Simulation summary

1. ordered AlP₀.₇₅As₀.₂₅ (No. 8): PBE0@PBE computed band gap 2.78 eV
2. Li₃Cd (No. 225): LDA computed band gap 0.00 eV
3. Mo3Re (Pm-3n): PBEsol computed band gap 0.00 eV; vs measured: band gap 0 eV (A15, a metal, no gap)
4. ordered Si₀.₅Ge₀.₅O₂ (No. 186): HSE06 computed band gap 6.01 eV
5. YAlO₃ (yttrium orthoaluminate) (No. 167), (112̄0)-oriented surface, film thickness 5.3 Å: HSE06@PBE computed band gap 5.53 eV
6. ordered Ga₀.₅Al₀.₅Sb (No. 8), (010)-oriented surface, film thickness 5.6 Å: r2SCAN computed band gap 0.00 eV
7. wurtzite HgS (P63mc), (11-20) surface, 10.4 Å film: HSE06 (remark: doubtful: the cells may differ in a second way, such as a distortion that only some of them made, so their differences needn't come from the stated change) computed band gap 1.97 eV; vs measured: bulk HgS (α (cinnabar, hexagonal), P3121): band gap 2.0 eV
8. AgAsO₂ (No. 5), (001)-oriented surface, film thickness 6.3 Å: PBEsol computed band gap 2.23 eV
9. stishovite (SiO2) (P42/mnm), (110) surface, 6.0 Å film: HSE06@PBE computed band gap 6.07 eV; vs measured: bulk SiO2 (P42/mnm): optical gap 8.75 eV (single crystal, 290 K, optical absorption threshold)
10. TiSiC₂ (No. 156), (112̄0)-oriented surface, film thickness 4.9 Å: HSEsol computed band gap 1.19 eV
11. monoclinic indium monoselenide (No. 12), 2D form, 1 ML: HSE06@PBE computed band gap 2.41 eV; vs measured: InSe (layered, R3m): optical gap 1.73 eV (few layers, 3 layers, 8 K, photoluminescence)
12. Ga₃Te₂Se (No. 8), 2D form, 2-layer-thick film: PBE0@PBE computed band gap 2.53 eV; vs measured: Ga3Te2Se (alloy, C2/m): band gap 1.78 eV (nanostructure, room-temperature photoluminescence)